First-principles data

compound & space group & system & theory & remark & result & experiment \\
\hline
hcp palladium & P6$_3$/mmc, No. 194 & applied [1$\bar{1}$00]–[0001] shear of +6.75% & GFN1-xTB (tight binding) & without LO-TO splitting & highest phonon wavenumber at q = 0 (without LO–TO splitting) 185 1/cm & - \\
fcc cobalt metal & - & - & r2SCAN & - & C$_{12}$ 174.9 GPa; C$_{44}$ 168.1 GPa; largest on-site spin moment 1.894 Bohr magnetons; Poisson's ratio (Hill) 0.282; longitudinal sound speed in the polycrystalline material 6.294 km/s; S-wave velocity of the polycrystalline material 3.470 km/s & C12 160 GPa (298 K), C44 92 GPa (298 K), Poisson's ratio 0.337 (β (fcc), 298 K); Co (P63/mmc): longitudinal speed of sound 5.827 km/s (298 K), transverse speed of sound 3000 m/s, or 3 km/s; Co (cubic close-packed (fcc), nanocrystalline, Fm-3m): ordered moment 1.8 μB (film, 21.6 nm, for Co, 300 K, SQUID magnetometry) \\
Pb3HfZr2S9 & Cmmm & - & PBEsol & - & cell volume per atom 25 Å³ per atom & - \\
marcasite-type ruthenium diphosphide & - & ε_[100] = +1%, uniaxial & LDA & - & lowest Γ-point phonon frequency excluding acoustic modes (imaginary reported as negative) 192.0 1/cm & - \\
2H-WTe2 & P63/mmc & - & rev-vdW-DF2 & - & calculated energy band gap 0.8 eV & WTe2 (1T', 6-layer polytype): band gap 0.06 eV (quantum spin Hall monolayer on bilayer graphene/6H-SiC, scanning tunneling spectroscopy) \\
MnCoP & P$\bar{6}$2m, No. 189 & initial space group Amm2 & r2SCAN & - & average DOS within approximately ±0.2 eV of the Fermi level 0.387 states/eV per atom; spin polarization around the Fermi energy -47.01 %; largest on-site spin moment 3.253 Bohr magnetons & - \\
MgSc2N2F2 & F-43m & - & PBE & - & electron band mass 0.47 mₑ & - \\
NaNbO3 & R3c & -0.75% uniaxial strain along [0001] & PBE & - & mean transverse strain ε$_{trans}$ 0.165 % & - \\
hexagonal boron nitride & - & ε_[11$\bar{2}$0] = +1%, uniaxial & rev-vdW-DF2 & without LO-TO splitting & highest phonon wavenumber at q = 0 (without LO–TO splitting) 1333 1/cm & unstrained BN (hexagonal, AA' stacking, P63/mmc): highest zone-centre phonon 1366 cm⁻¹ (Raman spectroscopy) \\
ordered W$_{0.5}$Mo$_{0.5}$Co$_3$ & P$\bar{6}$m2, No. 187 & - & PBEsol & - & magnetic moment per atom 0.2 μB per atom & - \\
SnSi$_5$Ge$_6$ & C2, No. 5 & +2% (010) biaxial strain & PET-MAD-S 1.6 (machine-learned potential) & - & cell volume per atom 23 Å³ per atom & - \\
YCrO3 & Pnma & -1% biaxial strain in the (001) plane & MACE-MPA-0 (machine-learned potential) & not the ground state & cell volume per atom 11 Å³ per atom & - \\
PbPt & P6$_3$/mmc, No. 194 & - & PET-OMAD-S (machine-learned potential) & - & cell volume per atom 22 Å³ per atom & volume 21.49 Å³/atom (diffraction) \\
VTaTi$_6$C$_4$ & Cm, No. 8 & under an applied pressure of 3 GPa & r2SCAN & - & cell volume per atom 13 Å³ per atom & - \\
Al$_2$GaB$_3$N$_6$ & Cm, No. 8 & ε_[010] = -0.75%, uniaxial & vdW-DF-C09 & doubtful & directionally averaged hole effective mass (harmonic mean) 0.785 mₑ & - \\
PbAgLi$_2$ & F$\bar{4}$3m, No. 216 & - & LDA & - & cell volume per atom 17 Å³ per atom & volume 18.61 Å³/atom (diffraction) \\
In4TeSeS2 & P3m1 & - & PET-MAD-S 1.6+D3(BJ) (machine-learned potential) & - & arithmetic mean of the Voigt and Reuss shear moduli 15.17 GPa; Young's modulus E in the Hill approximation 38.75 GPa; C$_{11}$ 66.75 GPa; C$_{12}$ 24.10 GPa; C$_{13}$ 14.35 GPa; C$_{33}$ 36.69 GPa & - \\
InGaO$_3$ & P6$_3$/mmc, No. 194 & lattice fixed to that of ScInO$_3$ & PBE & without LO-TO splitting & highest phonon wavenumber at q = 0 (without LO–TO splitting) 526 1/cm & - \\
AlBN$_2$ & R3m, No. 160 & +2% (0001) biaxial strain, out-of-plane dimension fixed & GW (G0W0 from PBE) & - & calculated energy band gap 4.6 eV & - \\
cadmium thioindate & C2, No. 5 & - & r2SCAN & - & cell volume per atom 26 Å³ per atom & CdIn2S4 (Fd-3m): volume 22.48 Å³/atom (diffraction) \\
WSSe & P-6m2 & -2.4% biaxial strain in the (0001) plane, other dimensions held & PBE+D3(BJ) & without LO-TO splitting & highest phonon wavenumber at q = 0 (without LO–TO splitting) 441 1/cm & WSSe (Janus 2H-type monolayer, P3m1): highest zone-centre phonon 423 cm⁻¹ (monolayer, 10 K, Raman) \\
lanthanum orthotantalate & P$\bar{4}$m2, No. 115 & - & GW (G0W0 from PBEsol) & - & calculated energy band gap 3.3 eV & - \\
MoSn2 & P6222 & - & PBEsol & - & cell volume per atom 19 Å³ per atom & - \\
SnCoAg$_2$ & Fm$\bar{3}$m, No. 225 & - & PBEsol & - & formation energy from the elements 0.3 eV per atom & - \\
CuCo & P3m1, No. 156 & -0.5% (0001) biaxial strain & PET-OMat-S (machine-learned potential) & - & cell volume per atom 11 Å³ per atom & - \\
orthorhombic tridymite (silicon(IV) oxide) & C222$_1$, No. 20 & - & PBE & - & lattice constant a 5.048 Å; b-axis length 8.920 Å; lattice parameter c 8.386 Å; ρ 2.114 g cm⁻³; mean nearest-neighbor separation 1.620 Å; shortest Si–X distance (X any atom) 1.616 Å & a = 5.034, b = 8.755, c = 8.212 Å (diffraction, on the paper's own axes), density 2.26 g/cm³ (α-tridymite) \\
perite BiPbO$_2$Cl & - & applied [010]–[001] shear of +6.75% & PBE & - & mean nearest-neighbor separation 2.474 Å; d$_{min}$(Bi–first shell) 2.239 Å; maximum distance from Bi to its first-shell neighbors 2.257 Å & - \\
NiMgKO$_6$I & P312, No. 149 & +3.6% (0001) biaxial strain & r2SCAN & doubtful & directionally averaged hole effective mass (harmonic mean) 4.099 mₑ; total energy per atom referenced to zero strain 29.14 meV/atom & - \\
ordered AlP$_{0.25}$As$_{0.75}$ & Pmm2, No. 25 & lattice fixed to that of Ga$_4$PAs$_3$ & TPSS & - & calculated smallest direct gap 1.442 eV & - \\
beta-antimony dioxide & C2/c, No. 15 & ε_[100] = -3%, uniaxial & PET-OMAD-S+D3(BJ) (machine-learned potential) & - & total energy per atom referenced to zero strain 8.286 meV/atom; uniaxial stress σ (positive in tension) -7.274 GPa & - \\
ordered TaS$_{1.5}$Se$_{0.5}$ & P3m1, No. 156 & - & PBE+D3(BJ) & - & lattice constant a 3.331 Å; lattice parameter c 11.92 Å; ρ 7.784 g cm⁻³; mean nearest-neighbor separation 2.487 Å & - \\
ZrSiC$_2$ & P3m1, No. 156 & - & MACE-MPA-0+D3(BJ) (machine-learned potential) & - & formation energy from the elements 0.0 eV per atom & - \\